Calculated properties

Q: What does GFN1-xTB (tight binding) give for antimony on the molybdenum site (site 1 of 3) in Mo₂SSe₃ [P6̄m2, hexagonal] (1 out of 12) (remark: doubtful: it relaxed to a cell whose proportions differ from the given one's by over 8%)?
A: The calculated HOMO-LUMO energy gap ΔE_HL is 0.000 eV.

Q: What does PBE give for the (112̄0) face of Cd₃S₂Se [P3m1, trigonal] (t_film = 6.4 Å)?
A: The valence band maximum below the vacuum level is 5.81 eV.

Q: What does SevenNet-l3i5 (machine-learned potential) give for LaCu₂InO₄ [C2/m, monoclinic]?
A: The average volume per atom is 16.2 Å3/atom.

Q: What does PBEsol give for a two-dimensional structure of rhombohedral MoS₂ (layer count 2)?
A: The calculated smallest direct gap is 1.681 eV.

Task: estimate the PBEsol+D3 result for the (112̄0) face of BiSb [R3m, rhombohedral] (t_film = 13.3 Å) (remark: doubtful: it includes the strain energy of another functional's geometry).
Answer: surface energy σ 0.64 J m⁻²

Task: estimate the PBE+D3(BJ) result for Sb₄Se₃S₃ [P2/m, monoclinic].
Answer: average distance from S to its 3 nearest neighbors 2.745 Å

Q: What does r2SCAN+D3(BJ) give for a neutral S vacancy (site 3 of 4) in WMoS2Se2 [P1] (24-atom cell)?
A: The average outward relaxation of the first-neighbor shell around the defect is -0.043 Å and the greatest distance moved by any host atom is 0.069 Å.

Task: estimate the SCAN result for a neutral missing aluminum atom in Ga₃AlN₄ [Amm2, orthorhombic] (32-site supercell) (remark: doubtful).
Answer: cell spin magnetic moment 2.999 μ_B

Q: What does LDA give for Nb2O5 [Pbam]?
A: The mass per unit volume is 3.790 g/cc, the mean NN distance is 1.840 Å, the length of lattice vector a is 5.584 Å, the unit cell dimension b is 11.89 Å, the lattice parameter c is 3.509 Å and the average distance from Nb to its 5 nearest neighbors is 1.911 Å.
In the lab, Nb2O5 (phase not stated) shows a density of 4.55 g/cm³.

Task: estimate the WC result for HfTaSi₄ [F222, orthorhombic].
Answer: mean density of states in a window of roughly ±0.4 eV centred on E_F 0.247 states/eV per atom

Q: What does PBE give for a neutral missing scandium atom in Sc₂InN₃ [P3̄m1, trigonal] (biaxially strained by +3% in the (0001) plane ({111} in cubic notation), cell of 24 atoms)?
A: The calculated width of the largest electronic gap close to E_F is 1.508 eV and the calculated HOMO-LUMO energy gap ΔE_HL is 0.000 eV.

Q: What does rigid-ion Morse (force field) give for TiO₂ (anatase)?
A: The C44 is 74.15 GPa, the Hill-averaged Poisson ratio is 0.315, the aggregate compressional wave velocity V_P is 8.745 km/s, the v_t (polycrystal) is 4.549 km/s and the Debye temperature from elastic wave velocities is 673.2 K.
Experimentally, TiO2 (P42/mnm) has a Poisson's ratio of 0.276 (Hill average of measured elastic constants). Experimentally, TiO2 (phase not stated) has a transverse speed of sound of 5.13 km/s (298 K) and a Debye temperature of 781 K (298 K, from elastic constants, sound velocities). Experimentally, TiO2 (rutile, P42/mnm) has a longitudinal speed of sound of 9.2 km/s (single crystal, 298 K, Hill average from single-crystal constants, Brillouin scattering).

Q: What does PBEsol give for LaH3 [Fm-3m]?
A: The formation energy per atom is -0.65 eV atom⁻¹.

Q: What does PBEsol give for the (001) surface of WMoC [P21212] (18.1 Å film)?
A: The mean NN distance is 2.078 Å, the distance between the top and bottom atomic planes of the slab is 16.72 Å and the smallest interatomic separation is 2.022 Å.

Q: What does vdW-DF-cx give for a (10-10) film of FeSi (about 7 Å thick, with Pb for the outermost Si)?
A: The net magnetic moment μ is 0.59 μB/atom.

Q: What does revPBE give for β-SiC?
A: The average volume per atom is 10.7 Å3/atom.
Experiment gives SiC (F-43m) a volume of 10.35 Å³/atom (diffraction).

Task: estimate the PBEsol result for Cu₂NiSn [Cmcm, orthorhombic].
Answer: mean density of states in a window of roughly ±0.2 eV centred on E_F 0.449 states/eV per atom

Task: estimate the PBE result for a (112̄0) surface slab of MnSb (≈8 Å thick, Mn → Ti substitution at the outermost Mn sites).
Answer: mean density of states in a window of roughly ±0.2 eV centred on E_F 0.822 states/eV per atom, DOS spin polarization near E_F 44.22 % and maximum spin magnetic moment on a single atom 2.941 μ_B

Q: What does r2SCAN give for a neutral missing strontium atom in SrGa₂ [P6/mmm, hexagonal] (24-site supercell)?
A: The mean density of states in a window of roughly ±0.4 eV centred on E_F is 0.458 states/eV per atom.

Task: estimate the r2SCAN result for the (001) face of ZnS [P4₂/mnm, tetragonal] (t_film = 15.2 Å).
Answer: E_vac − E_CBM 3.37 eV
In the lab, ZnS (phase not stated) shows an electron affinity of 3.9 eV (300 K).

Q: What does PBE give for chlorine on the oxygen site (site 2 of 4) in V₂O₅ [Pnma, orthorhombic] (1 out of 20) (remark: doubtful)?
A: The maximum spin magnetic moment on a single atom is 0.780 μ_B.

Task: estimate the r2SCAN result for the (110) face of alpha-LiFeO2-type LiInO₂ (t_film = 9.2 Å).
Answer: calculated E_g 2.09 eV
Measurements on LiInO2 (I41/amd) find an optical gap of 4.0 eV (from a Tauc plot, at an unstated temperature, by diffuse reflectance, on a powder).

Task: estimate the r2SCAN+D3(BJ) result for a two-dimensional structure of 6H-CdI₂ [P3̄m1, trigonal] (1L).
Answer: valence band maximum below the vacuum level 6.61 eV

Q: What does optB86b-vdW give for a sheet of 4H-SnS2 [P63mc] (3 layers)?
A: The E_vac − E_CBM is 5.52 eV.
As measured, SnS2 (P-3m1) has an electron affinity of 4.16 eV (single crystal, 300 K, slight surface contamination, possible band bending, XPS and IPES).